1. CaIn2PbIBr5 (P1): PBEsol transverse speed of sound in a polycrystal 1.025 km/s, elastic Debye temperature 103.9 K
2. ZnAlBTe4 (I-4, No. 82): LDA+U (remark: doubtful) hole mass (harmonic mean over directions) 0.636 m_e
3. Al2BAs3 (P3m1, No. 156), -1% uniaxial strain along [0001]: r²SCAN volume 19.8 Å³/atom
4. CdZn3Se4 (P-4m2, No. 115), +1.5% biaxial strain in the (110) plane: r²SCAN energy relative to the unstrained cell 2.307 meV/atom, mean in-plane stress, positive in tension 1.005 GPa
5. Al2SeS (P3m1, No. 156): LDA volume 22.3 Å³/atom
6. RbYRuH6 (F-43m, No. 216): PBEsol volume 11.2 Å³/atom
7. Zr3MoPt2Si3 (Amm2, No. 38): HSE06 density of states within about 0.2 eV of the Fermi level 0.119 states/eV per atom
8. RbCsTe (P4/nmm, No. 129): HSE06 volume 51.7 Å³/atom
9. Li4OBr2 (I4/mmm), +2.25% uniaxial strain along [110]: PBEsol+D3 volume 14.6 Å³/atom
10. Mg2OS (Pmmn, No. 59), -0.8% biaxial strain in the (001) plane: HSE06+BSE refractive index at 589 nm with excitons 2.287
11. V3MoS5Se3 (P3m1, No. 156): r²SCAN (remark: doubtful: it includes the strain energy of another functional's geometry) formation energy -0.94 eV/atom
12. BaCdLa2O5 (Immm, No. 71): OFR2 volume 16.7 Å³/atom
13. Ba2AuCu (P4/mmm, No. 123): PBEsol bulk modulus 33 GPa
14. GaAl3P2Bi2 (R3m), +1.5% biaxial strain in the (0001) plane, other dimensions held: PBEsol+D3(BJ) energy relative to the unstrained cell 4.381 meV/atom, mean in-plane stress, positive in tension 1.833 GPa
15. ZnO (zinc(II) oxide) (P3m1, No. 156): DD-RSH-CAM calculated band gap 3.86 eV [expt.: ZnO (phase not stated): band gap 3.2 eV (near room temperature)]
16. Ge2In2STe4 (P-3m1), on the lattice of Sn2In2STe4: rVV10 calculated band gap 0.00 eV
17. Al4InNPAs3 (Cm, No. 8), on the lattice of Al4GaNPAs3: r²SCAN mean distance to the nearest neighbour 2.201 Å, mean distance from the In site to its 4 nearest neighbours 2.415 Å
18. AgInSn (Amm2, No. 38): PBEsol density of states within about 0.2 eV of the Fermi level 0.390 states/eV per atom, mean Fermi velocity 10.10 10⁵ m/s, shear modulus (Hill average) 17.11 GPa, Young's modulus (Hill average) 47.10 GPa, Drude plasma energy (mean over directions) 7.891 eV, resistivity times mean free path, ρλ (mean over directions) 9.791 10⁻¹⁶ Ω m²
19. CsLiZnTe2 (I-4m2, No. 119): HSE06 (remark: doubtful: it includes the strain energy of another functional's geometry) formation energy -1.03 eV/atom
20. LiCuGa2O4 (P-6m2, No. 187): MACE-MPA-0 (machine-learned potential) (remark: without LO-TO splitting) highest zone-center phonon 856 cm-1
21. Ta3V3CN2 (P3m1, No. 156): HSE06 density of states within about 0.2 eV of the Fermi level 0.387 states/eV per atom
22. Sc2PbSnO6 (R3): r²SCAN (remark: without LO-TO splitting) highest zone-center phonon 666 cm-1
23. Ti3VC2Ge2 (P3m1, No. 156): MS1 volume 12.9 Å³/atom
24. VSeTe (P3m1, No. 156): HSE06 calculated band gap 0.00 eV
25. BeSiSb2 (I-42d, No. 122): r²SCAN density 4.719 g/cm³, mean distance to the nearest neighbour 2.488 Å, lattice constant a 5.824 Å, lattice constant c 11.65 Å, mean distance from the Sb site to its 4 nearest neighbours 2.524 Å
26. MgNi2Al (P4/mmm): HSE06 (remark: without LO-TO splitting) highest zone-center phonon 321 cm-1
27. silicon-III, +1.5% biaxial strain in the (110) plane, other dimensions held: PBEsol (remark: without LO-TO splitting) highest zone-center phonon 437 cm-1 [expt.: unstrained Si (diamond cubic, Fd-3m): highest zone-centre phonon 520 cm⁻¹ (single crystal, micro-Raman)]
28. MgScPt2Ga2 (P-3m1, No. 164): PBEsol resistivity times mean free path, ρλ (in the basal plane) 10.10 10⁻¹⁶ Ω m², resistivity times mean free path, ρλ (along c) 10.09 10⁻¹⁶ Ω m², Poisson's ratio (Hill average) 0.341, longitudinal speed of sound in a polycrystal 4.260 km/s, transverse speed of sound in a polycrystal 2.092 km/s, elastic Debye temperature 275.5 K
29. La2Ru2Zn (Immm): r²SCAN density of states within about 0.2 eV of the Fermi level 0.557 states/eV per atom
30. LiScPd2 (P4/mmm, No. 123): PBEsol density of states within about 0.4 eV of the Fermi level 0.341 states/eV per atom, shear modulus (Hill average) 43.45 GPa, Young's modulus (Hill average) 115.0 GPa, highest zone-centre vibration of the computed cell 418.8 cm⁻¹, Poisson's ratio (Hill average) 0.324, longitudinal speed of sound in a polycrystal 4.788 km/s
31. CdIn2PbCl6 (R3, No. 146): PBEsol lowest optical phonon at the zone centre (negative if imaginary) 41.87 cm⁻¹, mean electronic relative permittivity 4.394, long-wavelength refractive index (mean over directions) 2.096, birefringence (extraordinary less ordinary index) -0.041
32. LaPdCuZn (R3m), -2.4% biaxial strain in the (11-20) plane: PET-OMat-S (machine-learned potential) lowest optical phonon at the zone centre (negative if imaginary) 85.46 cm⁻¹